Simulation summary

CsCuZn2Se3 (P222_1)
functional: HSE
ΔEf: -0.8 eV/atom

Cs2CdI2Br2 (Ama2)
functional: r²SCAN+rVV10
atomic volume: 44 A^3/atom

TiBeB (Cmcm)
functional: GGA-PBE
ΔEf: -0.2 eV/atom

changchengite (BiIrS)
functional: r²SCAN+D4
crystal density: 12.29 g cm⁻³
decomposition energy (negative if stable): -44 meV per atom
experiment: density 12.41 g/cm³ (pyrite type, 298 K, ordered, X-ray density)

Mn5Se2S3 (R-3m)
functional: HSE
theoretical minimum direct band gap: 3.03 eV

LaCoO3 (Pm)
functional: HSE
ΔEf: -2.3 eV/atom
experiment: LaCoO3 (R-3c): formation enthalpy -1232 kJ/mol, or -2.554 eV/atom (powder, 298.15 K, acid solution calorimetry)

CaCO3 (P2_12_12_1)
functional: HSE
net magnetization: 0.0 Bohr magnetons per atom

K2CoGaO4 (C2)
functional: r²SCAN+U
crystal density: 3.76 g cm⁻³
decomposition energy (negative if stable): 16 meV per atom